According to rVV10, ordered Rb0.5K0.5AlH4 (space group Cmmm, no. 65) has an enthalpy of formation of -0.25 eV per atom.
According to PBEsol, VCdSb2 (space group R3m, no. 160) has an enthalpy of formation of 0.40 eV per atom.
According to PBE, Na4Ag2SbAs (space group Amm2) has an enthalpy of formation of -0.38 eV per atom.
At the LDA level, ordered BaHf0.5Zr0.5O3 (space group P4/mmm, no. 123) shows an enthalpy of formation of -3.93 eV per atom.
At the PBEsol level, Bi4MnHfCa2 (space group P-4m2, no. 115) shows an enthalpy of formation of -0.35 eV per atom.
At the PBEsol level, TaBiBa2O6 (space group C2/m, no. 12) shows an enthalpy of formation of -2.63 eV per atom.
According to revPBE, AlSc2In2N5 (space group R3m) (remark: doubtful: it includes the strain energy of another functional's geometry) has an enthalpy of formation of -0.83 eV per atom.
According to LDA, ordered In0.4Ga0.4Al0.2P (space group R3m, no. 160) (remark: doubtful: it includes the strain energy of another functional's geometry) has an enthalpy of formation of -0.33 eV per atom.
According to PBEsol, HfZrGe2O8 (space group I-4m2) has an enthalpy of formation of -2.64 eV per atom.
According to PBEsol, ordered CdSi0.5Ge0.5O3 (space group R-3, no. 148) has an enthalpy of formation of -1.70 eV per atom.
At the PBEsol level, Cu3Au-type SnPt3 (remark: doubtful: it includes the strain energy of another functional's geometry) shows an enthalpy of formation of -0.41 eV per atom. When SnPt3 (Pm-3m) is measured, the formation enthalpy is -200 kJ/mol (give or take 0.022, at 298 K, by direct calorimetry).
According to LDA, ordered Sr0.5Ca0.5Sb2O6 (space group P-31m, no. 162) (remark: doubtful: it includes the strain energy of another functional's geometry) has an enthalpy of formation of -2.18 eV per atom.
At the PBE level, Ba2ZnAsBi (space group Ima2) shows an enthalpy of formation of -0.84 eV per atom.
At the PW91 level, TiSnPb2O6 (space group Amm2, no. 38) shows an enthalpy of formation of -1.95 eV per atom.
At the r2SCAN level, TiTaO4 (space group I-4m2) (remark: doubtful: it includes the strain energy of another functional's geometry) shows an enthalpy of formation of -3.12 eV per atom.
According to PBE, ordered Hf0.25Zr0.75Se2 (space group P-42m, no. 111) has an enthalpy of formation of -1.08 eV per atom.
At the PBE level, Nb2TlCsO7 (space group P4/mmm, no. 123) (remark: doubtful: it includes the strain energy of another functional's geometry) shows an enthalpy of formation of -2.02 eV per atom.
At the PBEsol level, ordered Cd0.5Zn0.5S (space group P-4m2, no. 115) shows an enthalpy of formation of -0.73 eV per atom.
At the PBEsol level, GaCe2Sb4As (space group Cmmm, no. 65) shows an enthalpy of formation of -0.60 eV per atom.
According to PBEsol, α-alumina has an enthalpy of formation of -3.15 eV per atom. In experiments on it, the formation enthalpy is -1674 kJ/mol (Cr2O3 type, 298 K).
At the TPSS level, AlB3N2Sb2 (space group Cm, no. 8) (remark: doubtful: it includes the strain energy of another functional's geometry) shows an enthalpy of formation of 0.16 eV per atom.
According to MACE-MPA-0 (machine-learned potential), GaBAsSb (space group Pmm2, no. 25) (remark: doubtful: it relaxed to a cell whose proportions differ from the given one's by over 8%) has an enthalpy of formation of 0.11 eV per atom.
At the r2SCAN level, Cu2OSe (space group P-4m2, no. 115) (remark: doubtful: it includes the strain energy of another functional's geometry) shows an enthalpy of formation of -0.36 eV per atom.
According to rSCAN, ordered PbZr0.5Ti0.5O3 (space group Pmm2, no. 25) (remark: doubtful: it includes the strain energy of another functional's geometry) has an enthalpy of formation of -2.69 eV per atom.